Calculated properties

LaSr, slab model of the (11-20) surface, about 12 Å thick, with Ca for the outermost Sr / revPBE / calculated E_gap: 0.00 eV
rock-salt calcium selenide(001) [Fm-3m], 11.9 Å film / RPBE / EA: 2.14 eV [observed: CaSe (Fm-3m): electron affinity = 2.32 eV (temperature dependence of conductivity and thermionic emission)]
Si3GeSn2 [P3m1] / PET-OMAD-S (machine-learned potential) / single-crystal elastic constant C44: 29.34 GPa / ν_H: 0.297 / empirically estimated Vickers hardness: 4.264 GPa / polycrystalline P-wave velocity: 4.696 km s⁻¹ / polycrystalline shear wave velocity: 2.523 km s⁻¹ / Debye temperature from elastic constants: 288.4 K
zinc tungstate(001) [P2/c], 9.9 Å film / optB88-vdW / ionization potential (IP): 8.07 eV
Ru3Ga4 [C2/m] / MACE-MPA-0 (machine-learned potential) / formation enthalpy: -0.06 eV atom⁻¹
AlGaAsP [Cm] / DFT (PBEsol) / calculated E_gap: 1.36 eV
Al2NiCo(100) [P2_1], 4.6 Å film / DFT (PBEsol) (remark: doubtful) / average DOS within approximately ±0.2 eV of the Fermi level: 0.748 states/eV per atom
Ti4NbN5 [C2/m], C substituting for N (next to 2 Nb and 4 Ti), 1 in 15 / DFT (PBE) / average DOS within approximately ±0.4 eV of the Fermi level: 0.411 states/eV per atom
rock-salt LiCl [Fm-3m], (110) surface, 3.6 Å film / HSE06@PBE / calculated E_gap: 6.52 eV [observed: bulk LiCl (rock-salt, Fm-3m): band gap = 9.5 eV (approximate)]
NbHf2N3(001) [Immm], 9.5 Å film / DFT (PBEsol) / average DOS within approximately ±0.2 eV of the Fermi level: 0.507 states/eV per atom
Ni3AlBe2 [P-3m1] / DFT (PBEsol) / formation enthalpy: -0.49 eV atom⁻¹
Ga2Al2SiO8 [Cm] / DFT (PBE) / cell volume per atom: 10.4 Å³/atom
Al2ScInO6 [P2_1/c] / SevenNet-l3i5 (machine-learned potential) / formation enthalpy: -2.60 eV atom⁻¹
PtPdGeSi [P21/m], (010) surface, 7.2 Å film / RPBE (remark: doubtful: it includes the strain energy of another functional's geometry) / surface energy σ: 1.15 J m⁻²
WNbO4(100) [Cmmm], 14.1 Å film / DFT (PBE) / surface energy σ: 1.24 J m⁻²
CuCdGe [Ima2], Bi replacing Ge (BiGe), 1 in 8 / DFT (PBEsol) / average DOS within approximately ±0.4 eV of the Fermi level: 0.350 states/eV per atom
Al5PAs4(100) [Imm2], 4.0 Å film / RPBE / EA: 3.38 eV
AlGaIn2O6 [P-6m2], Pb replacing In (PbIn), 1 in 6 / PET-OMat-S (machine-learned potential) / substitution energy: 2.43 eV
AlBN2(010) [Cm], 6.8 Å film / DFT (PBE) / nearest-neighbor distance averaged over all atoms: 1.569 Å / film thickness measured between the outermost atomic centers: 5.669 Å / closest atom–atom distance: 1.444 Å
ZrHfAs4(100) [Pmn2_1], 7.3 Å film / DFT (PBEsol) / surface energy σ: 1.42 J m⁻²
Hf3Ge2 [P4/mbm], Nb replacing Hf (NbHf) (4-fold site), 1 in 18 / SCAN (remark: doubtful: it includes the strain energy of another functional's geometry) / substitution energy: 0.03 eV
Ru8Ge2BP [I4mm] / revTPSS (remark: doubtful: it includes the strain energy of another functional's geometry) / formation enthalpy: 0.02 eV atom⁻¹
indium monotelluride, nanosheet / DFT-LDA / ionization potential (IP): 5.64 eV
AlAg(11-20) [R-3m], 8.7 Å film / DFT (PBEsol) / surface energy σ: 1.06 J m⁻²